Computed values

D019 Fe$_3$Sn, (0001) biaxial strain, ε = +1% by r2SCAN => total magnetic moment per atom 2.0 Bohr magnetons per atom [expt.: unstrained Fe3Sn (P63/mmc): saturation moment per atom 1.7 μB (single crystal, 2 K, SQUID magnetometry)]
KMn$_2$F$_6$ (space group Imma, orthorhombic) by PBE+U => total magnetic moment per atom 1.0 Bohr magnetons per atom
CoPdGe (space group P4/nmm, tetragonal), using the IrPdGe cell parameters by MS2 => total magnetic moment per atom 0.3 Bohr magnetons per atom
Ni2In-type Mn$_2$Sn, +0.5% uniaxial deformation along [1$\bar{1}$00] by PBE => total magnetic moment per atom 2.0 Bohr magnetons per atom [expt.: unstrained Mn2Sn (P63/mmc): saturation moment per atom 0.9 μB]